Task: estimate the DFT-r2SCAN result for MnZnGaGe2 (Cmme).
Answer: average volume per atom 17.2 Å3/atom

Task: estimate the DFT-r2SCAN result for Tl2Sb (Pnma) (no spin).
Answer: average volume per atom 32.0 Å3/atom

Task: estimate the DFT-r2SCAN result for tetragonal La₃Ti₂N₆ (I4/mmm, #139).
Answer: average volume per atom 14.6 Å3/atom

As measured, Zr5Te4 (I4/m) has a volume of 24.74 Å³/atom (293 K, diffraction).
Task: estimate the r2SCAN+rVV10 result for tetragonal Zr₅Te₄ (I4/m, #87).
Answer: average volume per atom 25.1 Å3/atom

Task: estimate the DFT-PBEsol result for trigonal TcPtB (P-3m1, #164).
Answer: average volume per atom 11.8 Å3/atom

Task: estimate the DFT-PBE result for tetragonal Li₂TiZn₃ (P4/mmm, #123).
Answer: average volume per atom 15.0 Å3/atom

Q: What does DFT-PBE give for tetragonal LaAgAl (I4₁md, #109)?
A: The average volume per atom is 25.9 Å3/atom.

Experiment gives NbTe2 (C2/m) a volume of 26.20 Å³/atom (diffraction).
Q: What does r2SCAN+rVV10 give for monoclinic NbTe2 (C2/m)?
A: The average volume per atom is 26.6 Å3/atom.

Experimentally, RbGeI3 (Pm-3m) has a volume of 43.07 Å³/atom (diffraction).
Task: estimate the r2SCAN+rVV10 result for RbGeI3 (R3c).
Answer: average volume per atom 40.8 Å3/atom

Task: estimate the DFT-r2SCAN result for orthorhombic TbCrSe₃ (Pnma, #62).
Answer: average volume per atom 21.6 Å3/atom

Q: What does r2SCAN+rVV10 give for orthorhombic K₂AuAs (Cmcm, #63)?
A: The average volume per atom is 28.6 Å3/atom.

As measured, Lu2(CN2)3 (R32) has a volume of 15.16 Å³/atom (293 K, diffraction).
Task: estimate the rev-vdW-DF2 result for monoclinic Lu₂(CN₂)₃ (C2/m, #12).
Answer: average volume per atom 15.3 Å3/atom

Q: What does DFT-r2SCAN give for SrMg5Sn3 (Amm2)?
A: The average volume per atom is 25.5 Å3/atom.

Experiment gives TaRu (P4/mmm) a volume of 15.96 Å³/atom (diffraction).
Q: What does DFT-r2SCAN give for beta′-TaRu?
A: The average volume per atom is 15.7 Å3/atom.

Task: estimate the DFT-HSE06 result for trigonal ThHgSbP (P3m1, #156).
Answer: average volume per atom 29.9 Å3/atom

Q: What does r2SCAN+rVV10 give for trigonal KSnS (P-3m1, #164)?
A: The average volume per atom is 35.1 Å3/atom.

As measured, KBiP2S6 (P21) has a volume of 24.25 Å³/atom (293 K, diffraction).
Task: estimate the r2SCAN+rVV10 result for monoclinic KBiP₂S₆ (Pc, #7).
Answer: average volume per atom 23.5 Å3/atom

Q: What does r2SCAN+rVV10 give for triclinic KI₅O₁₃ (P1, #1)?
A: The average volume per atom is 15.9 Å3/atom.

Task: estimate the HSE06+D3 result for Lu3SCl7 (P3m1).
Answer: average volume per atom 26.9 Å3/atom

Q: What does r2SCAN+rVV10 give for monoclinic TlOBr (C2/m, #12)?
A: The average volume per atom is 21.0 Å3/atom.

Q: What does r2SCAN+rVV10 give for tetragonal Sr₂NbO₄ (P4/mmm, #123)?
A: The average volume per atom is 14.6 Å3/atom.

Q: What does DFT-r2SCAN give for monoclinic Ca₂PdTiO₆ (C2/m, #12)?
A: The average volume per atom is 11.1 Å3/atom.

Task: estimate the r2SCAN+rVV10 result for Tl2Ag2ThTe4 (C2/m).
Answer: average volume per atom 30.8 Å3/atom

In experiments on ScAlO3 (Pnma), the volume is 9.30 Å³/atom (293 K, diffraction).
Q: What does r2SCAN+rVV10 give for rhombohedral ScAlO₃ (R3c, #161)?
A: The average volume per atom is 9.7 Å3/atom.

Task: estimate the DFT-r2SCAN result for tetragonal NbAlAs (P4/nmm, #129).
Answer: average volume per atom 17.4 Å3/atom

Task: estimate the DFT-r2SCAN result for CaTaN2 (P63/mmc).
Answer: average volume per atom 12.0 Å3/atom

Task: estimate the DFT-r2SCAN result for Mg3Ti5C2O4 (P3m1).
Answer: average volume per atom 10.9 Å3/atom

Task: estimate the DFT-r2SCAN result for Be2VO3F3 (I212121).
Answer: average volume per atom 14.7 Å3/atom

Task: estimate the r2SCAN+rVV10 result for tetragonal BaPt₂Bi₂ (P4/nmm, #129).
Answer: average volume per atom 26.1 Å3/atom

Q: What does DFT-r2SCAN give for monoclinic K₃BAs₂ (C2/c, #15)?
A: The average volume per atom is 31.1 Å3/atom.

Experimentally, La2S3 (Pnma) has a volume of 25.78 Å³/atom (diffraction).
Task: estimate the r2SCAN+rVV10 result for orthorhombic La₂S₃ (Pnma, #62).
Answer: average volume per atom 24.9 Å3/atom

Q: What does DFT-r2SCAN give for orthorhombic CaCuHg₂In₂ (Pmma, #51)?
A: The average volume per atom is 22.5 Å3/atom.